DFT (PBE) predicts that Ni (#229) has a volume of 11 Å³ per atom. In the lab, Ni (Fm-3m) shows a volume of 10.94 Å³/atom (293 K, diffraction).
r2SCAN meta-GGA gives delta1-MoN (-2% uniaxial deformation along [1-100]) a lowest optical phonon at the zone centre (negative if imaginary) of 492.8 cm⁻¹.
DFT-LDA gives CsCl-type SiCo a net moment of 0.2 μB per atom.
DFT (PBE) predicts that EuAl4 (I4/mmm) has a net moment of 1.4 μB per atom. Experimentally, it has a saturation moment per atom of 1.36 μB (tetragonal BaAl4-type, single crystal, in a saturating field, 2 K, magnetisation versus field).
DFT (PBE) predicts that CoRuAl2 (#123) has a volume of 13 Å³ per atom.
HSE06@PBE predicts that sinoite (Si2N2O) (-1% uniaxial deformation along [001]) has a theoretical band gap of 6.5 eV.
DFT (PBEsol) predicts that GaAlAsSb (#160) (+2.4% (0001) biaxial strain) has an energy relative to the unstrained cell of 10.75 meV/atom and a mean in-plane stress, positive in tension of 2.703 GPa.
DFT (PBE) gives NiCr2Se4 (Fd-3m) (-0.75% uniaxial strain along [001]) (remark: doubtful) a density of states within about 0.4 eV of the Fermi level of 0.549 states/eV per atom, a spin polarisation near the Fermi level of 56.56 %, a largest spin moment on one atom of 2.777 μB, an energy relative to the unstrained cell of 0.184 meV/atom and a uniaxial stress, positive in tension of -0.401 GPa.
MACE-MPA-0 (machine-learned potential) gives Sc4Al3N7 (R-3m) (R-3m order with 43% unlike pairs) an energy relative to the R-3m order with 29% unlike pairs of -15.46 meV/atom.
HSE06 hybrid DFT predicts that Pb2TiSnO6 (#123) has a theoretical smallest direct gap of 3.086 eV.
DFT (PBEsol) gives SrPbTi2O6 (#25) (shear strain of +1.5% between the [001] and [100] directions) a lowest optical phonon at the zone centre (negative if imaginary) of 61.81 cm⁻¹, a mean electronic relative permittivity of 6.598 and a long-wavelength refractive index (mean over directions) of 2.569. When Pb0.5Sr0.5TiO3 (alloy) is measured, the refractive index is 2.27 (film, at 532 nm).
DFT (PBE) predicts that BaHfO2F2 (#160) (under an applied pressure of 4.5 GPa) has a theoretical smallest direct gap of 4.748 eV.
DFT (PBE) predicts that V6SnGe (Pm-3) (-3% biaxial strain in the (001) plane) has a density of states within about 0.2 eV of the Fermi level of 1.208 states/eV per atom, an energy relative to the unstrained cell of 22.73 meV/atom and a mean in-plane stress, positive in tension of -9.732 GPa.
DFT (PBE) gives V2NbMoO8 (#65) (-1% (100) biaxial strain) a net moment of 0.3 μB per atom.
r2SCAN meta-GGA gives a two-dimensional structure of TiF3 (+1% equibiaxial in-plane strain) an ionization potential of 5.3 eV.
DFT (PBE) predicts that Zr2Ru2AsP (#174) has a theoretical band gap of 0.0 eV.
DFT (PBEsol) gives NbSi4C5 (#44) a density of states within about 0.2 eV of the Fermi level of 0.214 states/eV per atom.
MACE-MPA-0 (machine-learned potential) gives NbZr2TiO8 (#12) a volume of 12 Å³ per atom.
SevenNet-0 (machine-learned potential) gives Zn2SnGeO6 (#146) an elastic constant C44 of 68.64 GPa, a Poisson's ratio (Hill average) of 0.320, a longitudinal speed of sound in a polycrystal of 6.644 km/s, a transverse speed of sound in a polycrystal of 3.417 km/s and an elastic Debye temperature of 515.0 K.
DFT (PBEsol) gives Pb4GeSeTe4 (#160) (-1.6% (0001) biaxial strain) a lattice constant a of 4.348 Å, a lattice constant c of 55.61 Å, a density of 8.155 g/cm³, a mean distance to the nearest neighbour of 3.058 Å, a shortest distance from Se to its first shell of neighbours of 2.926 Å and a longest distance from Se to its first shell of neighbours of 2.992 Å.
DFT (PBEsol) gives WTi2VO8 (#21) (+1.2% uniaxial deformation along [010]) a density of states within about 0.4 eV of the Fermi level of 0.506 states/eV per atom, a spin polarisation near the Fermi level of 45.42 %, a largest spin moment on one atom of 1.664 μB, an energy relative to the unstrained cell of 0.099 meV/atom and a uniaxial stress, positive in tension of 0.286 GPa.
r2SCAN meta-GGA predicts that PtPdTe4 (#14) (-1.2% uniaxial deformation along [001]) has a longest distance from Te to its first shell of neighbours of 3.060 Å and a mean transverse strain of 0.410 %.
DFT-LDA predicts that Ga2TeSe (P3m1) (remark: without LO-TO splitting) has a top optical phonon of 300 cm⁻¹.
DFT (PBE) gives a sheet of Ti2Se3S (+1.5% biaxial strain in its plane) an ionization potential of 6.3 eV.